Simulation summary

Q: What does PW91 give for Hf4WSi5 (space group R-3m) (external pressure of 6 GPa)?
A: The calculated Eg is 0.00 eV.

Task: estimate the r2SCAN result for In2GaAlAs4 (space group R3m).
Answer: calculated Eg 0.49 eV

Task: estimate the LDA result for ZnCNi3 (space group Pm-3m) (on the lattice of MgCNi3).
Answer: calculated Eg 0.00 eV

Q: What does MS2 give for AgBiPCl (space group Pm) (external pressure of 1.5 GPa)?
A: The calculated Eg is 0.00 eV.

Task: estimate the PBEsol result for KLaSn2O6 (space group P4/mmm).
Answer: calculated Eg 0.90 eV

Task: estimate the HSE06@PBE result for hafnium disulfide (space group I41/amd).
Answer: calculated Eg 1.58 eV
Experiment gives HfS2 (P-3m1) a band gap of 1.96 eV.

Q: What does PBE give for Pb2SiSe4 (space group P21/c) (+3% uniaxial strain along [001])?
A: The calculated Eg is 1.79 eV.

Task: estimate the r2SCAN result for calcite-type GaBO3 (space group R-3c).
Answer: calculated Eg 4.52 eV

Q: What does PBE give for PbLaAl2O6 (space group R32)?
A: The calculated Eg is 0.00 eV.

Task: estimate the AM05 result for wurtzite gallium antimonide (space group P63mc) (+1% isotropic strain within the (10-10) plane).
Answer: calculated Eg 0.00 eV
In experiments on GaSb (P63mc), the band gap is 0.84 eV (nanostructure, monochromated valence EELS onset).

Task: estimate the r2SCAN result for InGaSb2 (space group P3m1) (-4.5% uniaxial strain parallel to [0001]).
Answer: calculated Eg 0.00 eV
When unstrained Ga0.5In0.5Sb (alloy, F-43m) is measured, the band gap is 0.43 eV.

Q: What does LDA give for B6N5As (space group R32)?
A: The calculated Eg is 1.45 eV.

Task: estimate the HSE06@PBE result for InGa3Al2N6 (space group R3) (+3% biaxial strain in the (0001) plane, other dimensions held).
Answer: calculated Eg 2.71 eV

Task: estimate the LDA result for IrPtO4 (space group P-3m1) (-0.8% isotropic strain within the (0001) plane).
Answer: calculated Eg 0.00 eV

Task: estimate the PBEsol result for SrC2N2S2 (space group C2/c).
Answer: calculated Eg 3.67 eV

Q: What does GW (G₀W₀@PBE) give for strontium selenide (space group Fm-3m) (lattice parameters set to CaSe values)?
A: The calculated Eg is 2.92 eV.
When unstrained SrSe (NaCl type, Fm-3m) is measured, the optical gap is 3.73 eV (300 K, absorption edge).

Task: estimate the RPBE result for beryllium (space group P63/mmc).
Answer: calculated Eg 0.00 eV
In experiments on it, the band gap is 0 eV (a metal, no gap).

Task: estimate the PBEsol result for c-boron phosphide ((111) biaxial strain, ε∥ = -4.5%, ε⊥ = 0).
Answer: calculated Eg 0.60 eV
In experiments on unstrained BP (zinc blende, F-43m), the band gap is 2.0 eV.

Q: What does HSE06 give for RuAsP (space group Pmn21) (-2.25% uniaxial strain parallel to [001])?
A: The calculated Eg is 0.95 eV.
As measured, unstrained RuAsP (phase not stated) has an optical gap of 0.8 eV (298 K, approximate, sintered powder, diffuse reflectance).

Q: What does GW (G₀W₀@PBE) give for hydrogen sulfide (space group P42nm)?
A: The calculated Eg is 6.90 eV.

Q: What does optB88-vdW give for SnZnS2 (space group P-6m2)?
A: The calculated Eg is 0.16 eV.

Q: What does HSE06 give for Pb3S2Se (space group P-3m1)?
A: The calculated Eg is 0.48 eV.

Task: estimate the MS2 result for Tl2Na2PBr (space group P4mm) (lattice parameters set to Cs2Na2PBr values).
Answer: calculated Eg 0.41 eV

Task: estimate the LDA (VWN) result for TaReS2Se2 (space group P3m1).
Answer: calculated Eg 0.00 eV

Q: What does PBEsol give for brookite TiO2 (space group Pbca) (+3% biaxial strain in the (100) plane, other dimensions held)?
A: The calculated Eg is 2.46 eV.
When unstrained TiO2 (brookite, Pbca) is measured, the band gap is 3.2 eV.

Q: What does LDA give for VTaO4 (space group I-4m2) (non-spin-polarized)?
A: The calculated Eg is 0.00 eV.

Q: What does HSE06 give for MgBi2SnO6 (space group Cm) (external pressure of 5 GPa) (remark: doubtful: the step to a band edge, which was taken from another method's bands, may not hold here)?
A: The calculated Eg is 4.05 eV.

Q: What does HSE06 give for Cd2SnGeO6 (space group R3)?
A: The calculated Eg is 2.15 eV.

Q: What does PBEsol give for MgZnO2 (space group R3m) (+1% isotropic strain within the (0001) plane)?
A: The calculated Eg is 1.53 eV.
In experiments on Mg0.5Zn0.5O (alloy), the band gap is 4.5 eV (film).

Task: estimate the r2SCAN result for TaW3Mo2 (space group Cm) (-3% uniaxial strain parallel to [010]).
Answer: calculated Eg 0.00 eV

Q: What does LDA give for NiCuAl6 (space group P-6m2) (external pressure of 6 GPa)?
A: The calculated Eg is 0.00 eV.

Q: What does optB86b-vdW give for pyrite-type palladium diselenide (-0.75% isotropic strain within the (110) plane)?
A: The calculated Eg is 0.00 eV.
In the lab, unstrained PdSe2 (Pbca) shows a band gap of 0.4 eV (thermal gap).